Calculated properties

When Ge3Si3N8 [C2, No. 5] is calculated with PBE, the calculated band gap is 3.00 eV.
We ran PBE0@PBE on Hf3ZrO8 [P1] and found that its calculated band gap is 6.83 eV.
When hexagonal YH3O3 is calculated with LAK, the calculated band gap is 4.29 eV.
We ran B3PW91 on InAlN2 [P-6m2, No. 187] and found that its calculated band gap is 1.37 eV. In experiments on Al0.5In0.5N (alloy, wurtzite, P63mc), the optical gap is 2.56 eV (film, sputtered on sapphire, degenerate n-type 10^20-10^21 cm-3, Burstein-Moss shifted).
We ran HSEsol on ScGa3N4 [P-6m2] (at 6 GPa) and found that its calculated band gap is 2.30 eV.
When HgAs2O6 [P-31m, No. 162] (+2.25% biaxial strain in the (0001) plane, other dimensions held) is calculated with HSE06@PBE, the calculated band gap is 1.99 eV.
When Al4P3Sb [Cm] is calculated with r2SCAN, the calculated band gap is 0.98 eV.
When AlGa3As4 [P3m1, No. 156] (+1.5% uniaxial strain along [0001], other dimensions held) is calculated with HSEsol, the calculated band gap is 1.26 eV. Experimentally, Ga0.75Al0.25As (alloy, F-43m) has a band gap of 1.81 eV (film, 300 K, direct, reflectivity).
When RuGe [Pnma, No. 62] is calculated with r2SCAN, the calculated band gap is 0.00 eV. Measurements on RuGe (B20 cubic, P213) find a band gap of 0.15 eV (ceramic, electrical resistivity).
When La2CoAlO6 [P4/mmm] (-1% biaxial strain in the (100) plane) is calculated with PBE, the calculated band gap is 0.00 eV.
When Al4P3As [Amm2] is calculated with HSE06@PBE (remark: doubtful: the step to a band edge, which was taken from another method's bands, may not hold here), the calculated band gap is 2.06 eV.
When Al2AsSb [C222, No. 21] (-4.5% uniaxial strain along [100], other dimensions held) is calculated with PBE, the calculated band gap is 1.04 eV.
When Be2KBO3F2 [R32, No. 155] (at 15 GPa) is calculated with HSE06@PBE, the calculated band gap is 10.44 eV. In experiments on Be2KBO3F2 (R32) at ambient pressure, the optical gap is 8.45 eV (UV absorption edge).
When FeAu2Ni [P4/mmm] is calculated with PBEsol (remark: not the ground state), the calculated band gap is 0.00 eV.
When Ga4P3Sb [Amm2, No. 38] is calculated with WC, the calculated band gap is 0.00 eV.
We ran r2SCAN+rVV10 on ReSnS2Se2 [P-6m2, No. 187] and found that its calculated band gap is 0.00 eV.